Task: estimate the r²SCAN result for SrCaPt (space group P21/c).
Answer: bulk modulus 32 GPa

Q: What does r²SCAN give for Ti4N5 (space group I4/m) (wavelength: 633, thickness: 10)?
A: The contrast of the reflectance between polarisations at 633 nm is 6 points.

Task: estimate the r²SCANh result for BaCa₃Ti₄O₁₂ (space group I4mm).
Answer: formation energy -3.42 eV per atom

Q: What does rev-vdW-DF2 give for alpha-potassium carbonate?
A: The volume is 16.2 Å³ per atom.
In the lab, K2CO3 (P21/c) shows a volume of 15.66 Å³/atom (diffraction).